Computed values

We ran DFT (r2SCAN) on WC-type tungsten mononitride and found that its cell volume per atom is 10.2 Å3/atom. When it is measured, the volume is 10.23 Å³/atom (diffraction).
When the AuCuSn₂(010) surface in Pnnm (14.6 Å thick) is calculated with PET-OMat-S (machine-learned potential), the surface energy γ is 0.58 J m-2.
When WSSe in R3m is calculated with PBE+D3(BJ), the lattice parameter a is 3.218 Å, the c-axis lattice parameter is 18.53 Å, the mass per unit volume is 8.840 g/cm³, the average nearest-neighbor distance is 2.451 Å and the mean W–neighbor distance (6 nearest neighbors) is 2.471 Å.
When the ordered CdSe₀.₅Te₀.₅(112̄0) surface in P3m1 (4.5 Å thick) is calculated with DFT-PBE, the computed band-gap energy is 2.15 eV.
We ran WC on RuCoNi₂ in Cm and found that its density of electronic states g(E) within roughly 0.4 eV on either side of the Fermi level is 1.458 states/eV per atom, its spin polarization P close to the Fermi level is -23.98 % and its maximum local spin moment is 1.393 Bohr magnetons.
When the wurtzite cadmium telluride(101̄0) surface in P6₃mc (8.1 Å thick) is calculated with DFT (r2SCAN), the surface energy γ is 0.23 J m-2.
When Au4Ga7Al in Amm2 is calculated with DFT-PBEsol, the lattice parameter a is 4.249 Å, the b is 8.584 Å and the c-axis lattice parameter is 12.26 Å.
When a neutral vacant Sn site (Va_Sn) (site 3 of 3) in ordered Sn₀.₅Si₀.₅C in P3m1 (36-atom supercell) is calculated with DFT (r2SCAN) (remark: doubtful: the moment doesn't fit the electron count, so bands are partly filled on this k-mesh), the total magnetic moment per cell is 2.249 Bohr magnetons and the maximum local spin moment is 0.403 Bohr magnetons.
When the B27 titanium monosilicide(100) surface (13.1 Å thick) is calculated with PET-MAD-S 1.6 (machine-learned potential), the surface energy γ is 2.66 J m-2.
We ran vdW-DF-cx on 1T-hafnium disulfide and found that its formation enthalpy is -1.79 eV per atom.
We ran revPBE on Si-site P (P_Si) (site 6 of 7) in Ge₅Si₇ in P3m1 (1 out of 21) (remark: doubtful) and found that its total magnetic moment per cell is 0.068 Bohr magnetons and its maximum local spin moment is 0.002 Bohr magnetons.
We ran DFT (r2SCAN) on the (10-10) surface of NaLaTe2 in R-3m (5.3 Å film) and found that its average nearest-neighbor distance is 3.049 Å, its slab thickness between the outermost nuclei is 5.443 Å and its shortest interatomic distance d_min is 2.963 Å.
We ran DFT (LDA) on a thin (101̄0)-oriented layer of AuAgSn₂ (approximately 7 Å thick) and found that its work function is 4.47 eV.
We ran HSE06@PBE on the ordered Ge₀.₅Si₀.₅O₂(110) surface in C222₁ (15.0 Å thick) and found that its computed band-gap energy is 5.89 eV.
When a free-standing 2D crystal of vanadium tetrafluoride in P2₁/c (1 monolayer) is calculated with PBE+D3(BJ), the maximum local spin moment is 0.977 Bohr magnetons.
We ran DFT-PBE on GaAl₃N₃P in P3m1 and found that its density of electronic states g(E) within roughly 0.2 eV on either side of the Fermi level is 0.056 states/eV per atom, its polycrystalline shear modulus in the Voigt-Reuss-Hill approximation is 71.81 GPa, its aggregate Young's modulus Y (VRH) is 184.1 GPa, its C11 is 235.3 GPa, its C12 is 95.46 GPa and its C13 is 80.77 GPa.